Simulation summary

rhombohedral ordered In0.25Sc0.75N (R3m, #160); evGW0@r2SCAN; computed direct band gap 2.613 eV
urea (CH4N2O) (P-421m), at 1 GPa; r2SCAN+D3(BJ); computed direct band gap 5.696 eV; vs expt.: CH4N2O (P-421m) at ambient pressure: optical gap 6.18 eV (optical data)